First-principles data

1. LaAuSb2 (P4/nmm): rVV10 unit-cell parameter a 4.547 Å, lattice constant c 10.583 Å; vs measured: a = 4.436, c = 10.432 Å (diffraction)
2. FeBr2 (iron bromide) (P-3m1): HSE unit-cell parameter a 3.795 Å, lattice constant c 7.071 Å; vs measured: a = 3.772 Å (CdI2 type)
3. BaLa2In2S7 (barium lanthanum indium sulfide) (Pbam): HSE06+D3 unit-cell parameter a 11.427 Å, unit-cell parameter b 12.219 Å, lattice constant c 4.025 Å
4. orthoferrite SmFeO3: r2SCAN+U unit-cell parameter a 5.626 Å, unit-cell parameter b 7.716 Å, lattice constant c 5.384 Å; vs measured: a = 5.592, b = 7.708, c = 5.399 Å (296 K, diffraction, on the paper's own axes)
5. rock-salt NbC (Fm-3m): revPBE+D3 unit-cell parameter a 4.430 Å; vs measured: a = 4.462 Å (cubic, X-ray diffraction)
6. CsPbI2Br (Pnma): vdW-DF-cx unit-cell parameter a 8.969 Å, unit-cell parameter b 11.609 Å, lattice constant c 8.494 Å
7. lacunar spinel GaV4Se8 (F-43m): BEEF-vdW unit-cell parameter a 10.309 Å; vs measured: a = 10.135 Å (diffraction)
8. Li2Pd3B (P4332): RPBE unit-cell parameter a 6.879 Å; vs measured: a = 6.7 Å (polycrystal, electron diffraction)